## BaZnAuGa2 (Imm2), on the lattice of BaMgAuGa2
PBEsol results
electron-phonon resistivity at 300 K: 38.5 μΩ·cm

## ZnAsS3 (C2/m), +1% biaxial strain in the (001) plane
rVV10 results
lowest zone-centre optic mode frequency (negative when imaginary): 30.10 1/cm

## Zn2AlNO2 (Cmc21)
SevenNet-l3i5 (machine-learned potential) results
average volume per atom: 11.8 Å³ per atom

## CdGe2 (R-3m)
MACE-MPA-0 (machine-learned potential) results
average volume per atom: 22.9 Å³ per atom

## Rb2SnCl2I4 (C2/m)
r2SCAN results
mass per unit volume: 4.060 g/cc
nearest-neighbor distance averaged over all atoms: 2.853 Å
cell parameter a: 13.37 Å
unit-cell parameter b: 8.172 Å
lattice constant c: 8.258 Å
cell angle beta (conventional cell): 128.1 deg

## CaAuPtGe2 (I-4m2)
HSE06 results
DOS within ~0.2 eV of EF: 0.351 states/eV per atom

## Cd6Zn2SSe7 (P3m1), +1.5% biaxial strain in the (0001) plane
HSE06 results
cell parameter a: 4.301 Å
lattice constant c: 27.53 Å
mass per unit volume: 5.233 g/cc
nearest-neighbor distance averaged over all atoms: 2.580 Å
shortest bond length from Cd to its first coordination sphere: 2.549 Å
longest Cd–X distance (X = first-shell neighbor): 2.670 Å

## TiSnPtS6 (P3m1), shear strain of +5.4% between the [1-100] and [11-20] directions
rVV10 results
remark: doubtful: the cells may differ in a second way, such as a distortion that only some of them made, so their differences needn't come from the stated change
energy difference ΔE with respect to the unstrained lattice: 9.329 meV per atom

## Ca2BiNbO6 (C2/m)
PBEsol results
hole conductivity effective mass (directional harmonic mean): 0.527 mₑ
Hill shear modulus: 54.94 GPa
E_Hill: 145.7 GPa
Hill-averaged Poisson ratio: 0.326
polycrystalline P-wave velocity: 6.074 km s⁻¹

## L12 titanium trialuminide (Pm-3m)
HSE12s results
remark: without LO-TO splitting
highest optical phonon frequency at Γ: 357 1/cm

## ScPd2AgGa2 (P-3m1)
PET-OMat-S (machine-learned potential) results
average volume per atom: 16.8 Å³ per atom

## FeAu7 (Fm-3m)
HSE06 results
remark: not the ground state
lowest zone-centre optic mode frequency (negative when imaginary): 45.16 1/cm

## Hf3Ti3Mo2WCu3 (Imm2)
AM05 results
remark: doubtful: it includes the strain energy of another functional's geometry
HfTiMoCu–HfTiWCu mixing energy (F-43m endmembers as reference): -1.03 meV per atom

## Al4Te3SeAt4 (P1)
rVV10 results
lowest zone-centre optic mode frequency (negative when imaginary): 22.71 1/cm

## Ca3BPO3 (P6_3/mmc)
PBEsol results
remark: doubtful
hole conductivity effective mass (directional harmonic mean): 1.423 mₑ

## Ni3Sb (P6_3/mmc)
r²SCAN-L results
average volume per atom: 12.8 Å³ per atom
experimental value: Ni3Sb (Pmmn): volume 13.02 Å³/atom (diffraction)

## InAl3P3Sb (Pmm2), -1.5% isotropic strain within the (001) plane
HSE06 results
longest Sb–X distance (X = first-shell neighbor): 2.597 Å
(001) out-of-plane strain: 1.488 %

## RbCsCd2As2 (P-3m1)
PBEsol results
average volume per atom: 32.8 Å³ per atom

## MoFe4 (I4/m)
PBEsol+SOC results
calculated Eg: 0.00 eV

## Pd2Au (Immm)
r2SCAN results
DOS within ~0.2 eV of EF: 1.359 states/eV per atom
mean magnitude of the group velocity on the Fermi surface: 2.818 10⁵ m/s
direction-averaged Drude plasma frequency: 6.112 eV
directionally averaged resistivity–mean free path product: 7.068 10⁻¹⁶ Ω m²

## Ti2ZnN (P6_3/mmc), -1% isotropic strain within the (0001) plane
TM results
DOS within ~0.2 eV of EF: 0.576 states/eV per atom
energy difference ΔE with respect to the unstrained lattice: 2.861 meV per atom
mean in-plane stress σ∥ (positive = tensile): -2.978 GPa

## MgZn3Te4 (P-43m), -1.5% biaxial strain in the (110) plane
HSE06 results
calculated Eg: 2.31 eV
experimental value: unstrained MgZn3Te4 (alloy, F-43m): band gap 2.4 eV (UV-vis-NIR transmittance)

## MoNiGa (I4mm), lattice fixed to that of TaNiGa
MACE-MPA-0 (machine-learned potential) results
remark: without LO-TO splitting
highest optical phonon frequency at Γ: 164 1/cm

## Mn2GaSi (Immm)
MACE-MPA-0 (machine-learned potential) results
average volume per atom: 12.7 Å³ per atom

## GeBi4Te7 (P-3m1), -3% isotropic strain within the (0001) plane
rVV10 results
calculated Eg: 0.52 eV
experimental value: unstrained GeBi4Te7 (layered, alternating Bi2Te3 quintuple and GeBi2Te4 septuple layers, PbBi4Te7 type, P-3m1): band gap 0.17 eV (single crystal, 23 K, ARPES)

## KLaSnF6 (P3)
r2SCAN results
CBM effective mass: 1.58 mₑ

## Ni5Al3 (Cmmm), +2% isotropic strain within the (100) plane
OFR2 results
DOS within ~0.2 eV of EF: 0.525 states/eV per atom
energy difference ΔE with respect to the unstrained lattice: 4.480 meV per atom
mean in-plane stress σ∥ (positive = tensile): 2.531 GPa

## AlLa3Y2 (P4/mmm), lattice fixed to that of MgLa3Y2
mBEEF results
DOS within ~0.2 eV of EF: 1.315 states/eV per atom

## hexagonal cesium magnesium chloride
vdW-DF3-opt1 results
calculated lowest direct bandgap: 5.317 eV
experimental value: band gap 8.5 eV

## RhCu3Al4 (P4/mmm)
SOGGA results
average volume per atom: 12.9 Å³ per atom

## MnCoPtNi (Pmmm), +0.75% isotropic strain within the (001) plane
HSE06 results
average volume per atom: 13.8 Å³ per atom

## HgN2 (C2/m)
r2SCAN results
lowest zone-centre optic mode frequency (negative when imaginary): -51.59 1/cm